DFT results

Formula & Space group & System & observed & Functional & Volume [Å³/atom] \\
\hline
orthorhombic TiNbCu$_{4}$ & Amm2 & biaxially strained by +0.5% in the (001) plane & - & PET-OMat-S (machine-learned potential) & 13.8 \\
rock-salt NbC & Fm-3m & - & volume = 11.16 Å³/atom (diffraction) & PET-OMat-S (machine-learned potential) & 11.4 \\
W2MoO9 & P-3m1 & -1.2% biaxial strain in the (11-20) plane & - & PBEsol & 13.5 \\
monoclinic Nb$_{6}$AsP$_{5}$ & C2 & +1% uniaxial strain parallel to [100] & - & CHGNet 0.3.0 (machine-learned potential) & 16.5 \\